DFT results

LDA gives NbO [Pm-3m] a cell volume per atom of 12.1 Å^3/atom. Experimentally, NbO (Pm-3m) has a volume of 12.44 Å³/atom (diffraction).
MACE-MPA-0+D3(BJ) (machine-learned potential) predicts that Sc2YInO6 [R3] has a cell volume per atom of 12.8 Å^3/atom.
PBEsol predicts that ZrO2 [P42/nmc] has a cell volume per atom of 11.1 Å^3/atom. In experiments on it, the volume is 11.13 Å³/atom (diffraction).
PBE predicts that Mo5As4 [I4/m] has a cell volume per atom of 17.1 Å^3/atom.
PBE+D3(BJ) predicts that SnPt2SSe5 [Cm] has a cell volume per atom of 21.3 Å^3/atom.
PET-MAD-S 1.6 (machine-learned potential) gives Cu2In2SSe3 [C2] a cell volume per atom of 23.7 Å^3/atom.
PBE predicts that FeBC [P63mc] has a cell volume per atom of 8.1 Å^3/atom.
rSCAN predicts that ScInAlGaO6 [R3] has a cell volume per atom of 10.4 Å^3/atom.
PBEsol gives WVSi4 [P-1] a cell volume per atom of 13.0 Å^3/atom.
PBEsol gives BTaO4 [I41/amd] a cell volume per atom of 8.9 Å^3/atom. Experiment gives it a volume of 8.82 Å³/atom (diffraction).
PBE predicts that CoNiSi4 [Pmmn] has a cell volume per atom of 13.0 Å^3/atom.
MACE-MPA-0 (machine-learned potential) gives ordered CoGe0.25Si0.75 [Amm2] a cell volume per atom of 11.5 Å^3/atom.
PBEsol gives InGaAlAs3 [Imm2] a cell volume per atom of 24.6 Å^3/atom.
PBEsol predicts that orthorhombic ZnGeN2 has a cell volume per atom of 11.3 Å^3/atom. When ZnGeN2 (Pna21) is measured, the volume is 11.40 Å³/atom (diffraction).
PET-MAD-S 1.6+D3(BJ) (machine-learned potential) gives Al5PAs3Sb [Imm2] a cell volume per atom of 23.3 Å^3/atom.
PBE gives orthorhombic KNbO3 a cell volume per atom of 13.5 Å^3/atom. As measured, it has a volume of 12.94 Å³/atom (diffraction).
PET-MAD-S 1.6 (machine-learned potential) gives ordered In0.4Sc0.6N [C2/m] a cell volume per atom of 11.8 Å^3/atom.
MACE-MPA-0 (machine-learned potential) gives ordered Hf0.5Ti0.5Si [P21/m] a cell volume per atom of 16.0 Å^3/atom.
LDA gives LaYNb2O8 [C2] a cell volume per atom of 12.4 Å^3/atom.
MACE-MPA-0 (machine-learned potential) gives VNbO4 [Pmma] a cell volume per atom of 18.9 Å^3/atom.
r²SCAN+D3(BJ) predicts that monoclinic GeP [C2/m] has a cell volume per atom of 21.0 Å^3/atom. Experiment gives it a volume of 20.75 Å³/atom (90 K, diffraction).
rigid-ion Morse (force field) gives Fe2O3 [R-3c] a cell volume per atom of 9.5 Å^3/atom. In experiments on Fe2O3 (C2/c), the volume is 10.07 Å³/atom (293 K, diffraction).
PBEsol gives In8AlGaAs10 [Pm] a cell volume per atom of 27.2 Å^3/atom.
RPBE predicts that tetragonal LaOCl has a cell volume per atom of 20.6 Å^3/atom. Experimentally, LaOCl (P4/nmm) has a volume of 19.46 Å³/atom (diffraction).